Crystal & Space group & Case & Method & Remark & Result & experimental value \\
\hline
Hf$_{2}$Zr$_{5}$TaON$_{7}$ & P1, No. 1 & dopants on nearby sites & DFT (r2SCAN) & - & density of states within about 0.4 eV of the Fermi energy 0.304 states/eV per atom & - \\
MgB$_{4}$ & Pnma, No. 62 & substitutional lutetium impurity at the magnesium site (LuMg), 1-in-8 replacement & optB86b-vdW & - & computed E$_{LUMO}$ − E$_{HOMO}$ 0.000 eV & - \\
MgAg$_{2}$InF$_{7}$ & Imma, No. 74 & substitutional thallium impurity at the indium site (TlIn), 1-in-4 replacement & WC & doubtful: it includes the strain energy of another functional's geometry & energy of substitution 2.79 eV & - \\
β-Co & - & - & DFT (PBEsol) & - & density of states within about 0.2 eV of the Fermi energy 1.144 states/eV per atom; average Fermi velocity 3.738 10⁵ m/s; spin polarization ratio near the Fermi energy -74.06 %; maximum site-projected spin moment 1.618 μB; magnetocrystalline anisotropy per atom (positive favours an easy axis over an easy plane) 0.000 meV/atom; K$_{MCA}$ (> 0 for an easy axis) 0.000 MJ/m³ & magnetic anisotropy constant -0.12 MJ/m³ (fcc, bulk, cubic fourth-order constant); Co (cubic close-packed (fcc), nanocrystalline, Fm-3m): ordered moment 1.8 μB (film, 21.6 nm, for Co, 300 K, SQUID magnetometry) \\
CdHg$_{2}$SeTe$_{2}$ & Cm, No. 8 & neutral interstitial cadmium (Cd$_{\mathrm{i}}$), supercell size: 36 atoms, reference: pure elements & PET-OMat-S (machine-learned potential) & - & formation energy E$_{f}$ 0.88 eV & - \\
Ga$_{4}$Al$_{2}$As$_{3}$Sb$_{3}$ & P3m1, No. 156 & neutral gallium-on-arsenic antisite defect (GaAs) (site 3 of 3), supercell size: 36 atoms, reference: pure elements & hybrid DFT (HSE06) & doubtful: it includes the strain energy of another functional's geometry & formation energy E$_{f}$ 3.14 eV & - \\
ZrNi$_{2}$In$_{5}$ & I4/mmm, No. 139 & - & DFT-LDA & doubtful: it includes the strain energy of another functional's geometry & ΔH$_{f}$ -0.21 eV/atom & - \\
K$_{2}$NaNbSe$_{4}$ & - & (100)-cut slab, thickness ≈ 12 Å, indices referred to the ordered cell, S substituted for the outermost Se & hybrid DFT (HSE06) & - & E$_{vac}$ − E$_{CBM}$ 3.45 eV & - \\
SrMnPdAs$_{2}$ & I$\bar{4}$m2, No. 119 & - & MACE-MPA-0 (machine-learned potential) & doubtful: it relaxed to a cell whose proportions differ from the given one's by over 8% & lowest zone-center optical phonon frequency (negative if imaginary) 57.46 cm-1 & - \\
ScHfPt$_{4}$Si$_{2}$ & Amm2, No. 38 & - & PET-OMAD-S (machine-learned potential) & - & G$_{Hill}$ 82.96 GPa; E$_{Hill}$ 218.0 GPa; polycrystalline Poisson's ratio ν (Hill average) 0.314 & - \\
Hf$_{2}$Ta$_{2}$GaSi & C2, No. 5 & - & DFT (r2SCAN) & - & volume per atom 17.5 Å³/atom & - \\
TaMoC2 & P4/mmm & - & hybrid DFT (HSE06) & doubtful: it includes the strain energy of another functional's geometry & energy of mixing ΔE$_{mix}$ (reference states: TaC and MoC, both in space group Fm$\bar{3}$m) 10.12 meV/atom & - \\
Sc$_{3}$BC$_{3}$ & - & (110)-cut slab, thickness ≈ 12 Å, indices referred to the ordered cell, Zr substituted for the outermost Sc & hybrid DFT (HSE06) & - & electron work function 3.44 eV & - \\
ScHf$_{2}$Al$_{3}$ & Imma, No. 74 & - & optB88-vdW & - & density of states within about 0.4 eV of the Fermi energy 0.771 states/eV per atom & - \\
Ba2CrO3F & P4/nmm & (100) surface, 5.9 Å film & DFT (r2SCAN) & - & E$_{vac}$ − E$_{CBM}$ 1.28 eV & - \\
YbRu$_{2}$Si$_{2}$(100) surface & I4/mmm, No. 139 & thickness t = 4.1 Å & PET-OMat-S (machine-learned potential) & - & surface formation energy 2.15 J m-2 & - \\